First-principles data

With N12, we obtain for Rh5Sn3 (Cmmm) a heat of formation of -0.55 eV per atom.
Calculations on MgBi2HfO6 (R3) with GGA-PBEsol yield a computed smallest valence-to-conduction band gap at the same k-point of 3.159 eV.
With r2SCAN+SOC, we obtain for SrPd5 (P6/mmm) a computed electronic band gap of 0.00 eV.
Calculations on Rb3BiSe4 (I-43m) with HSE yield a computed electronic band gap of 1.81 eV.
Calculations on BaO2 (Fm-3m) with r²SCAN (remark: doubtful: a missing or small moment may come from starting with too little spin, or none) yield a heat of formation of -1.06 eV per atom. In the lab, BaO2 (I4/mmm) shows a formation enthalpy of -634.3 kJ/mol (single crystal, 298 K).
With PET-OMat-S (machine-learned potential), we obtain for Mo2Pt3Ni (P-6m2) (remark: without LO-TO splitting) a top zone-centre optical mode of 228 cm⁻¹.
Calculations on W3Sn (Pm-3n) with WC yield an electronic density of states near the Fermi level (within about 0.2 eV) of 0.496 states/eV per atom.
With GGA-PBEsol, we obtain for HfRuCoAl (F-43m) (remark: without LO-TO splitting) a top zone-centre optical mode of 298 cm⁻¹.
Calculations on A15 Nb3Ir with HSE yield a lowest zone-centre optic mode frequency (negative when imaginary) of 122.8 cm⁻¹.
With DFT-LDA, we obtain for VGaF6 (R-3) ((0001) in-plane biaxial strain of +2.25%) (remark: doubtful: it relaxed to a cell whose proportions differ from the given one's by over 8%) an average volume per atom of 11.0 Å3/atom.
With GGA-PBEsol, we obtain for KAlTe2 (I-42d) an average volume per atom of 35.1 Å3/atom.
With HSE, we obtain for MgGeN2 (R-3m) ((10-10)-plane biaxial strain: -3%, cell clamped out of plane) a computed electronic band gap of 4.05 eV. Experiment gives MgGeN2 (Pna21) a band gap of 4.28 eV (film, optical transmittance).